Computed values

In experiments on ErVO4 (I41/amd), the volume is 13.17 Å³/atom (diffraction). Calculations on scheelite erbium vanadate with r2SCAN+rVV10 yield a volume of 11.4 Å³ per atom.
With r2SCAN, we obtain for monoclinic Ba4Sn11NbO16 in #6 a volume of 19.5 Å³ per atom.
With HSE06+D3, we obtain for monoclinic HfSe2S in #11 a volume of 21.1 Å³ per atom.
Calculations on tetragonal CaNbN2 in #141 with r2SCAN yield a volume of 12.1 Å³ per atom.